Calculated properties

* YInGeSiO7 in P1, +2% biaxial strain in the (001) plane, other dimensions held: HSE06@PBE calculated minimum direct band gap 4.511 eV
* GaS, free-standing 2D crystal: DFT-PBE calculated minimum direct band gap 2.895 eV
* Li2SbNbO6 in R-3: LAK calculated minimum direct band gap 3.997 eV
* SnSiO4 in F-43m: GW (G0W0 from LDA) calculated minimum direct band gap 6.240 eV
* Li2O in Fm-3m, biaxial ε∥ = +1.2%, (001) plane: DFT-PBEsol calculated minimum direct band gap 5.191 eV
* YGa3N4 in Pm: HSE06@PBE calculated minimum direct band gap 2.538 eV
* stishovite (SiO2), [110] axis strained uniaxially by -3.6%: GW (G0W0 from LDA) calculated minimum direct band gap 8.303 eV [experiment: unstrained SiO2 (P42/mnm): optical gap = 8.75 eV (single crystal, 290 K, optical absorption threshold)]
* BC2N in Pmm2: PBE+D3 calculated minimum direct band gap 1.904 eV
* Sb2Se2Te, free-standing 2D crystal, uniaxial strain εyy = +0.75%, y in-plane and ⊥ shortest lattice vector: DFT-PBE calculated minimum direct band gap 1.042 eV
* InSc5N6 in Cm, lattice parameters set to InGa5N6 values: rSCAN (remark: doubtful: a control may not isolate what it is meant to, or may not be quite as described) calculated minimum direct band gap 0.747 eV
* GeP, free-standing 2D crystal: HSE06@PBE calculated minimum direct band gap 2.468 eV
* rutile TiO2 in P42/mnm: GW (G0W0 from LDA) calculated minimum direct band gap 3.116 eV [experiment: smallest direct gap = 3.2 eV (rutile)]
* rock-salt SrTe in Fm-3m: PW91 calculated minimum direct band gap 2.421 eV [experiment: smallest direct gap = 3.6 eV (optical spectroscopy)]
* Na2S in P63/mmc, at 2 GPa: HSE06@PBE calculated minimum direct band gap 2.849 eV
* Ga3AlO6 in Cm, -3.6% uniaxial strain along [010], other dimensions held: GLLB-SC calculated minimum direct band gap 5.316 eV [experiment: Al0.5Ga1.5O3 (alloy, monoclinic beta, C2/m): band gap = 5.15 eV (film, XPS energy loss onset)]
* GeSiO4 in I-4: PBE0 calculated minimum direct band gap 7.376 eV
* AlBN2 in P-6m2: DFT (LDA) calculated minimum direct band gap 3.014 eV
* 3R-InSe: HSE06@PBE calculated minimum direct band gap 0.849 eV [experiment: smallest direct gap = 1.35 eV (rhombohedral)]
* MgCaCl4, free-standing 2D crystal: hybrid DFT (HSE06) calculated minimum direct band gap 7.226 eV
* RbH in Fm-3m, on the lattice of KH: DFT-PBE calculated minimum direct band gap 2.787 eV
* Sb2Se3 in Pnma, -1% uniaxial strain along [001]: HSE06@PBE calculated minimum direct band gap 1.220 eV [experiment: unstrained Sb2Se3 (Pnma): smallest direct gap = 1.22 eV]
* RbCl in Pm-3m: HSE06@PBE calculated minimum direct band gap 6.527 eV [experiment: RbCl (Fm-3m): band gap = 8.3 eV]
* Ga4TeSe3 in P3m1: HSE06@PBE calculated minimum direct band gap 1.098 eV
* Zr4S7Se in P3m1: DFT (LDA) calculated minimum direct band gap 0.911 eV